{"compound": "Tl2O", "space_group": "P-3m1", "method": "rev-vdW-DF2", "mean atomic volume [Å^3/atom]": 23.7, "observed": "Tl2O (R-3m): volume = 22.51 Å³/atom (diffraction)"}
{"compound": "SiO2", "space_group": "I-42d", "method": "r²SCAN", "mean atomic volume [Å^3/atom]": 14.0, "observed": "SiO2 (P3221): volume = 12.56 Å³/atom (298 K, diffraction)"}
{"compound": "Pb2GeTa4O13(1 1 1) surface", "space_group": "P21", "method": "r²SCAN", "surface energy [J/m^2]": 0.97}
{"compound": "LiGeNbO5", "space_group": "Pnma", "method": "HSE06", "calculated electronic band gap [eV]": 5.25}